In experiments on HfO2 (phase not stated), the band gap is 6.0 eV (gate dielectric). HSE06 gives tetragonal hafnium(IV) oxide (biaxially strained by -2.4% in the (100) plane) a calculated band gap Eg of 6.2 eV. r²SCAN gives AuBiO₂ [C2/m, No. 12] a CBM effective mass of 0.33 m0. SCAN+rVV10 gives γ-phosphorus(V) nitride (uniaxially strained by -1% along [100]) a strain energy of 2.427 meV/atom and an axial stress under uniaxial loading (tensile positive) of -9.336 GPa. MS0 gives YAgTe₂ [Pmm2, No. 25] an E_f of -0.9 eV/atom. PET-OMat-S (machine-learned potential) gives WPt₈ [I4/mmm, No. 139] an elastic constant C44 of 103.4 GPa, a ν (Hill average) of 0.360, an aggregate compressional wave velocity VP of 4.154 km/s, a transverse wave speed cT in a polycrystalline solid of 1.944 km/s and an elastic-constant Debye temperature TD of 261.0 K. rSCAN predicts that Mg₂STe [P3m1, No. 156] (biaxially strained by +0.75% in the (0001) plane) has a volume per atom of 28 A^3/atom. HSE06 gives Ba₃Hf₂ZrO₉ [Cmmm, No. 65] a unit cell dimension a of 5.912 Å, a unit-cell parameter b of 17.74 Å, a unit-cell edge length c of 4.180 Å, a volumetric mass density of 7.607 g cm⁻³ and a nearest-neighbor distance averaged over all atoms of 2.261 Å. HISS gives Ga₅Al₂As₄Sb₃ [R3m, No. 160] (biaxially strained by -0.5% in the (101̄0) plane) a calculated band gap Eg of 0.6 eV. MS-PBEl predicts that K₂Cd₂OSe₂ [C2/m, No. 12] has a volume per atom of 27 A^3/atom. PET-OMat-S+D3(BJ) (machine-learned potential) predicts that La₅AuS₈ [I4̄, No. 82] has an E_f of -2.1 eV/atom. Experiment gives BN (hexagonal (h-BN), P63/mmc) a smallest direct gap of 6.45 eV (film, doped, 300 K, photocurrent excitation spectroscopy). HSE06 predicts that boron nitride [F4̄3m, No. 216] (uniaxially strained by +1.2% along [111]) has a calculated Eg (direct) of 10.22 eV. r²SCAN predicts that BaSrBi10 [C2/m] (remark: doubtful: it relaxed to a cell whose proportions differ from the given one's by over 8%) has a density of states N(E) averaged over approximately EF ± 0.4 eV of 0.425 states/eV per atom.